Calculated properties

Crystal, Symmetry, Method, Remark, Formation energy [eV/atom], lab value
alpha-quartz GeO2, P3121, SevenNet-0 (machine-learned potential), -, -1.67, "formation enthalpy -550 kJ/mol (298 K, thermochemical tables)"
Ca2ZnNSb, P4/mmm, DFT (r2SCAN), -, -0.88, -
LaSi2, P6/mmm, DFT-PBEsol, -, -0.70, LaSi2 (I41/amd): formation enthalpy -183 kJ/mol (298 K)
BaMoF6, R-3m, DFT (r2SCAN), -, -3.31, -
Nb3CN2, Cm, DFT (r2SCAN), -, -1.00, -
chalcopyrite CuAlSe2, I-42d, rev-vdW-DF2, doubtful: it includes the strain energy of another functional's geometry, -0.63, -
CdMg7S5Se3, P3m1, PET-OMat-S (machine-learned potential), -, -1.25, -
ScZrSi2As2, P4mm, PET-MAD-S 1.6 (machine-learned potential), -, -0.75, -
PtNi2Si3, P4/mmm, DFT-PBEsol, -, -0.33, -
Rb2MoO2S2, C2/c, DFT-PBEsol, -, -1.56, -
Cs2CuCl, Cmcm, SCAN+rVV10, doubtful: it includes the strain energy of another functional's geometry, -0.95, -
Ti3Ir2CuGa2Al, Amm2, SOGGA11, -, -0.70, -